Calculated properties

When HfVTi2O8 (Cmm2) is calculated with PBE, the largest local spin magnetic moment μ<sub>spin</sub> is 0.814 Bohr magnetons. When indium monotelluride (No. 221) is calculated with PBE+D3, the mean atomic volume is 28.6 A^3/atom. Experiment gives InTe (Fm-3m) a volume of 29.22 Å³/atom (diffraction). We ran MACE-MPA-0 (machine-learned potential) on Pt<sub>3</sub>Al<sub>3</sub>BC (No. 38) (remark: doubtful: it relaxed to a cell whose proportions differ from the given one's by over 8%) and found that its mean atomic volume is 15.8 A^3/atom. We ran PBEsol on Sn<sub>3</sub>Ge<sub>2</sub>SiN<sub>8</sub> (No. 12) (under uniaxial strain of +1% in the [001] direction) and found that its E<sub>strain</sub> is 1.136 meV atom⁻¹ and its tension-positive uniaxial stress is 3.294 GPa.